Calculated properties

Q: What does PBEsol give for Hf2Si2V (P4/mbm)?
A: The cell volume per atom is 16 Å^3/atom.

In experiments on MgTe (P63mc), the volume is 32.42 Å³/atom (diffraction).
Q: What does r2SCAN give for magnesium telluride (MgTe) (F-43m)?
A: The cell volume per atom is 34 Å^3/atom.

Task: estimate the HSE06 result for Ca2GeMg2Si (P2_1/m).
Answer: cell volume per atom 23 Å^3/atom

Task: estimate the HSE06 result for MgLa2SiS6 (R-3).
Answer: cell volume per atom 21 Å^3/atom

Task: estimate the PBEsol result for Cd2Pb3Se5 (R-3m) (+2% [11-20] uniaxial strain).
Answer: cell volume per atom 26 Å^3/atom

Q: What does PBEsol give for Ag2Nb5 (I4/mmm) (biaxially strained by -2.4% in the (110) plane)?
A: The cell volume per atom is 17 Å^3/atom.

Task: estimate the SevenNet-l3i5 (machine-learned potential) result for Ba2CaSSe3Sr (C2/m) (C2/m site ordering, fraction of unlike pairs = 42%).
Answer: cell volume per atom 32 Å^3/atom

Q: What does PBEsol give for CaV4O10 (Pmm2) (no spin)?
A: The cell volume per atom is 13 Å^3/atom.

Measurements on ZnAl2O4 (Fd-3m) find a volume of 9.44 Å³/atom (diffraction).
Q: What does SevenNet-0 (machine-learned potential) give for zinc aluminate (ZnAl2O4) (Cmcm)?
A: The cell volume per atom is 9 Å^3/atom.

Q: What does PBEsol give for Li2CuSbS4 (Pc) (+1% biaxial strain in the (001) plane)?
A: The cell volume per atom is 21 Å^3/atom.

Q: What does PBEsol give for double perovskite strontium aluminum tantalate (Fm-3m)?
A: The cell volume per atom is 12 Å^3/atom.

Q: What does HSE06 give for stannite Cu2CdGeSe4 (I-42m) (-3% biaxial strain in the (100) plane)?
A: The cell volume per atom is 23 Å^3/atom.

Q: What does PBEsol give for KAgHgS2 (C2/m) (+3% biaxial strain in the (010) plane)?
A: The cell volume per atom is 28 Å^3/atom.

Q: What does r2SCAN give for PbPt2Y (P6_3/mmc)?
A: The cell volume per atom is 21 Å^3/atom.

Q: What does MACE-MPA-0+D3(BJ) (machine-learned potential) give for C2Br6Zn (P21/c) (at 2 GPa)?
A: The cell volume per atom is 27 Å^3/atom.

In experiments on Nb3Si (Pm-3m), the volume is 18.79 Å³/atom (diffraction).
Q: What does PET-OMat-S (machine-learned potential) give for A15 Nb3Si (Pm-3n)?
A: The cell volume per atom is 17 Å^3/atom.

When Ni3Sn (Fm-3m) is measured, the volume is 13.37 Å³/atom (diffraction).
Q: What does PBEsol give for Ni3Sn (I4/mmm)?
A: The cell volume per atom is 12 Å^3/atom.

As measured, AlAsO4 (P3121) has a volume of 13.61 Å³/atom (173 K, diffraction).
Q: What does MACE-MPA-0 (machine-learned potential) give for aluminum arsenate (AlAsO4) (C2)?
A: The cell volume per atom is 17 Å^3/atom.

Task: estimate the PBEsol result for CoFePtNi (P4mm).
Answer: cell volume per atom 12 Å^3/atom

Task: estimate the PET-MAD-S 1.6 (machine-learned potential) result for TiZr5C6 (C2/m).
Answer: cell volume per atom 13 Å^3/atom

Task: estimate the r2SCAN result for InRh2U2 (P4/mbm) (remark: doubtful).
Answer: cell volume per atom 21 Å^3/atom

Task: estimate the SevenNet-l3i5 (machine-learned potential) result for Be2CdS4Zn (P3m1).
Answer: cell volume per atom 18 Å^3/atom

Q: What does PET-MAD-S 1.6+D3(BJ) (machine-learned potential) give for Hf4S3Se7Sn (P3m1) (-1.6% [1-100] uniaxial strain)?
A: The cell volume per atom is 24 Å^3/atom.

Task: estimate the PET-OMat-S (machine-learned potential) result for Au4HfZn (F-43m).
Answer: cell volume per atom 19 Å^3/atom

Q: What does PBEsol give for Ag2BaSe3SnTe (P1) (biaxially strained by -1% in the (001) plane)?
A: The cell volume per atom is 28 Å^3/atom.

Q: What does PET-OMAD-S (machine-learned potential) give for Ge4SeTe3 (Cm) (biaxially strained by -2.4% in the (001) plane)?
A: The cell volume per atom is 25 Å^3/atom.

Q: What does Stillinger-Weber (force field) give for ZnHg4Se2Te3 (I-4m2) (-0.5% biaxial strain in the (001) plane)?
A: The cell volume per atom is 30 Å^3/atom.

Task: estimate the MACE-MPA-0 (machine-learned potential) result for Al5Cu3NiRu (P4mm).
Answer: cell volume per atom 13 Å^3/atom

Task: estimate the PET-OMat-S (machine-learned potential) result for Ag2CuFeO4 (P2/m) (remark: doubtful: it relaxed to a cell whose proportions differ from the given one's by over 8%).
Answer: cell volume per atom 12 Å^3/atom

Task: estimate the PBEsol result for CdMg2Te4Zn (Cm).
Answer: cell volume per atom 32 Å^3/atom

Q: What does HSE06+D3 give for Br3F (Cmc21) (at 4 GPa)?
A: The cell volume per atom is 23 Å^3/atom.

Q: What does PBEsol give for Ge7S2SeTe4 (R3m) (biaxially strained by -0.8% in the (0001) plane)?
A: The cell volume per atom is 23 Å^3/atom.